Simulation summary

## Ga4N3P (space group P3m1), on the lattice of Al4N3P
r²SCAN results
near-Fermi-level density of states (DOS, window half-width ≈ 0.2 eV): 0.042 states/eV per atom

## rhombohedral Bi (space group R-3m)
PBEsol+SOC results
near-Fermi-level density of states (DOS, window half-width ≈ 0.4 eV): 0.233 states/eV per atom

## trigonal C₆GeSi₅ (space group P3m1), biaxial ε∥ = -3%, (0001) plane
SevenNet-l3i5 (machine-learned potential) results
lowest optical-branch frequency at the BZ center (negative for an imaginary mode): 103.9 1/cm

## trigonal AuAg₂In intermetallic (space group P3m1)
PET-OMat-S (machine-learned potential) results
E_f: 0.00 eV/atom

## hexagonal PtNi₂Cu intermetallic (space group P6̄m2)
PET-OMat-S (machine-learned potential) results
single-crystal elastic constant C44: 53.18 GPa
ν (Hill average): 0.333
longitudinal sound velocity vl (polycrystalline): 4.832 km s⁻¹
shear sound speed (polycrystalline): 2.417 km s⁻¹
Debye temperature ΘD from the average sound velocity: 347.4 K

## hexagonal NiTe, biaxial ε∥ = -1%, (0001) plane
LDA results
near-Fermi-level density of states (DOS, window half-width ≈ 0.2 eV): 0.595 states/eV per atom
average vF: 4.865 10⁵ m/s
strain energy per atom: 2.168 meV per atom
average in-plane normal stress (+ tensile, − compressive): -2.067 GPa

## trigonal tungsten molybdenum nitride W₂MoN₃ (space group P3m1), biaxial ε∥ = -1%, (0001) plane
PBE results
ε⊥ (normal to the (0001) plane): 0.694 %

## orthorhombic hafnium zirconium nitride HfZrN₂ (space group Pmmn)
vdW-DF-C09 results
E_f: -2.23 eV/atom

## tetragonal Cu₁₅Al₄ intermetallic (space group P4/mmm), biaxial ε∥ = -3%, (001) plane
r²SCAN results
V/N: 12.0 A^3/atom

## vanadium selenide VSe₂, two-dimensional (2D) nanosheet
HSE06 results
EA: 5.24 eV

## Ta2Nb3N5 (space group P-6m2), -2.25% biaxial strain in the (0001) plane, other dimensions held
PBE results
remark: doubtful
near-Fermi-level density of states (DOS, window half-width ≈ 0.2 eV): 0.064 states/eV per atom

## orthorhombic O₂Si (space group Fddd), +1% (001) biaxial strain, out-of-plane dimension fixed
BKS (force field) results
strain energy per atom: 2.587 meV per atom
average in-plane normal stress (+ tensile, − compressive): 2.976 GPa

## tetragonal Cu₂GeSe₄Zn (space group I4̄), biaxial ε∥ = -2.25%, (001) plane
PET-OMat-S+D3(BJ) (machine-learned potential) results
V/N: 21.2 A^3/atom
experimental value: unstrained Cu2GeSe4Zn (I-42m): volume 21.73 Å³/atom (diffraction)

## trigonal Ru₂PtNi intermetallic (space group P3m1), biaxial ε∥ = -1.5%, (0001) plane
SCAN results
calculated band-gap energy: 0.00 eV

## tetragonal Cr₂In intermetallic (space group I4/mmm)
SevenNet-l3i5 (machine-learned potential) results
remark: without LO-TO splitting
maximum zone-center phonon frequency (no LO-TO splitting): 249 1/cm

## cubic Pd₃Cd₇ intermetallic (space group Im3̄m)
r²SCAN results
near-Fermi-level density of states (DOS, window half-width ≈ 0.4 eV): 0.370 states/eV per atom

## GeBi3SbTe7 (space group P3m1), +1.2% uniaxial strain along [11-20]
rev-vdW-DF2 results
V/N: 33.0 A^3/atom

## Ru2RhNi (space group Pmmm)
PET-OMat-S (machine-learned potential) results
remark: without LO-TO splitting
maximum zone-center phonon frequency (no LO-TO splitting): 221 1/cm

## tetragonal barium iron niobium oxide Ba₂FeNbO₆ (space group P4/mmm), +3.6% uniaxial strain parallel to [001]
r²SCAN results
remark: not the ground state
a-axis lattice constant: 4.002 angstrom
c lattice constant: 8.566 angstrom
crystal density: 6.286 g/cm^3
average nearest-neighbor distance: 2.156 angstrom
shortest bond length from Nb to its first coordination sphere: 1.982 angstrom
maximum first-shell bond length around niobium: 2.001 angstrom

## monoclinic yttrium gallium aluminum nitride YGa₃Al₄N₈ (space group Cm)
LDA results
remark: doubtful: it includes the strain energy of another functional's geometry
E_f: -1.32 eV/atom

## cubic LiScAuSn intermetallic (space group F4̄3m)
r²SCAN results
V/N: 18.5 A^3/atom

## MgAuAl (space group F-43m)
r²SCAN results
calculated band-gap energy: 0.00 eV

## tetragonal cobalt nickel silicide Co₂NiSi₆ (space group I4/mmm), +2% uniaxial strain parallel to [110]
PBE results
a-axis lattice constant: 3.823 angstrom
c lattice constant: 16.02 angstrom
crystal density: 4.897 g/cm^3
average nearest-neighbor distance: 2.318 angstrom
shortest bond length from Si to its first coordination sphere: 2.306 angstrom
maximum first-shell bond length around silicon: 2.349 angstrom

## trigonal zirconium molybdenum chromium nitride Zr₃Mo₂CrN₆ (space group P3m1)
SevenNet-l3i5 (machine-learned potential) results
remark: not the ground state
V/N: 11.1 A^3/atom